Calculations on a sheet of r-boron nitride (1 monolayer) with MS2 yield an orientationally averaged effective hole mass (harmonic average) of 0.650 m_e.
With DFT (PBEsol), we obtain for anatase hafnium(IV) oxide(001) (13.1 Å thick layer) a surface energy σ of 1.36 J/m2.
With MACE-MPA-0 (machine-learned potential), we obtain for Se substituting for Te (site 1 of 3) in trigonal WMoSTe3 (P3m1) (1 in every 12 substituted) (remark: doubtful: it includes the strain energy of another functional's geometry) a substitution energy of -0.63 eV.
With r2SCAN meta-GGA, we obtain for fluorite-type barium dichloride(110) (15.5 Å thick layer) a computed smallest valence-to-conduction band gap at the same k-point of 5.533 eV.
With MACE-MPA-0 (machine-learned potential), we obtain for moganite (silicon(IV) oxide) (C2/c) a cell volume per atom of 13.8 A^3/atom. Experimentally, it has a volume of 12.67 Å³/atom (298 K, diffraction).
With DFT (PBE), we obtain for trigonal Ge2SbAuTe5(11-20) (P3m1) (4.2 Å thick layer) an ionisation energy of 4.29 eV.
With DFT-LDA, we obtain for monoclinic HfTiGe2Si2(100) (C2) (4.3 Å thick layer) a vacuum work function of 4.37 eV.
Calculations on rhombohedral AgLiCl2(10-10) (R-3m) (5.4 Å thick layer) with HSE06@PBE yield an ionisation energy of 7.10 eV.
With DFT (PBE), we obtain for neutral interstitial O in rhombohedral bismuth iron oxide (R3c) (periodic cell with 30 atoms) a maximum change in position of a host atom of 0.871 Å.
Calculations on orthorhombic HfSi2C3(110) (Cmc21) (5.0 Å thick layer) with HSEsol yield a computed smallest valence-to-conduction band gap at the same k-point of 1.923 eV.
Calculations on a neutral Pb vacancy defect (8-fold site) in antiferroelectric orthorhombic lead hafnium oxide (periodic cell with 40 atoms) with DFT (PBEsol) yield a mean outward displacement of first-shell atoms from the defect site of 0.170 Å and a maximum change in position of a host atom of 0.479 Å.
With DFT (PBEsol), we obtain for SnGe3 (P3m1) a near-Fermi-level density of states (DOS, window half-width ≈ 0.4 eV) of 0.117 states/eV per atom.
With vdW-DF-C09, we obtain for monoclinic lanthanum orthotantalate (P2/c) a cell volume per atom of 13.6 A^3/atom. As measured, LaTaO4 (Cmc21) has a volume of 13.70 Å³/atom (diffraction).
With r2SCAN meta-GGA, we obtain for Mo substituting for W in hexagonal WTiSi2 (P-6m2) (1 in every 9 substituted) a near-Fermi-level density of states (DOS, window half-width ≈ 0.4 eV) of 0.466 states/eV per atom.
Calculations on tetragonal Ca2Au2Pb(100) (P4/mbm) (11.7 Å thick layer) with PET-OMAD-S (machine-learned potential) yield a surface energy σ of 0.77 J/m2.
Calculations on tetragonal lithium tetraselenophosphate(100) (I-42m) (14.9 Å thick layer) with RPBE+D3 (remark: doubtful: it includes the strain energy of another functional's geometry) yield a surface energy σ of 0.49 J/m2.
With r2SCAN meta-GGA, we obtain for neutral Al on the Ga site in trigonal ordered Ga0.5Al0.5Sb (P3m1) (periodic cell with 36 atoms) a mean outward displacement of first-shell atoms from the defect site of 0.010 Å and a maximum change in position of a host atom of 0.011 Å.
With r2SCAN+D3(BJ)-ATM, we obtain for the (11-20) surface of CsKPtCl3Br3 (R3m) (3.7 Å film) (remark: doubtful: it includes the strain energy of another functional's geometry) a surface energy σ of 0.17 J/m2.
With DFT (PBEsol), we obtain for tetragonal LaNi2Ge2 (I4/mmm) a formation energy from the elements of -0.73 eV atom⁻¹.
Calculations on a neutral Ru vacancy defect in tetragonal NbRu2Al (P4/mmm) (periodic cell with 32 atoms) with DFT (PBE) yield a mean outward displacement of first-shell atoms from the defect site of -0.038 Å and a maximum change in position of a host atom of 0.103 Å.
Calculations on hexagonal Al2GaB3N3As3 (P-62m) with optB88-vdW yield an orientationally averaged effective hole mass (harmonic average) of 0.227 m_e.
Calculations on orthorhombic ScTaB4 (Pmmm) with DFT (PBE) yield a near-Fermi-level density of states (DOS, window half-width ≈ 0.4 eV) of 0.113 states/eV per atom.
Calculations on 3C-carborundum(110) (9.2 Å thick hydrogen-passivated film) with HSE06@PBE yield a computed band-gap energy of 2.99 eV. Measurements on bulk SiC (beta, F-43m) find a band gap of 2.4 eV.
Calculations on orthorhombic Hf2ZrGa (Pmm2) with DFT-LDA yield a near-Fermi-level density of states (DOS, window half-width ≈ 0.4 eV) of 0.906 states/eV per atom.
With SevenNet-0 (machine-learned potential), we obtain for thortveitite-type cadmium diarsenate(110) (10.9 Å thick layer) a surface energy σ of 0.39 J/m2.
With r2SCAN meta-GGA, we obtain for a (11-20) film of nickel monoarsenide (ca. 7 Å thick) a vacuum work function of 5.07 eV.
With HSE06 hybrid DFT, we obtain for hexagonal tungsten silicide(0001) (11.1 Å thick layer) a computed band-gap energy of 0.00 eV. When WSi2 (hexagonal, P6222) is measured, the band gap is 0.4 eV (film, from temperature dependence of resistivity, resistivity versus temperature).
Calculations on wurtzite magnesium telluride(10-10) (8.0 Å thick layer) with r2SCAN+D3(BJ) yield an ionisation energy of 6.12 eV.
Calculations on CoCu5 (P2/m) with RPBE (remark: doubtful: it includes the strain energy of another functional's geometry) yield a formation energy from the elements of 0.14 eV atom⁻¹.
Calculations on W4S3Se2Te3 (Pm) with rev-vdW-DF2 yield a formation energy from the elements of -0.43 eV atom⁻¹.
Calculations on Ni substituting for Cr in tetragonal CuAlCr4S8 (I-4m2) (1 in every 8 substituted) with r2SCAN meta-GGA yield a total spin magnetic moment of the cell of 22 μ_B and a maximum atom-resolved spin moment of 2.774 μ_B.
With DFT (PBE), we obtain for tetragonal Nb2VCN2(001) (I4/mmm) (13.4 Å thick layer) a near-Fermi-level density of states (DOS, window half-width ≈ 0.2 eV) of 0.557 states/eV per atom.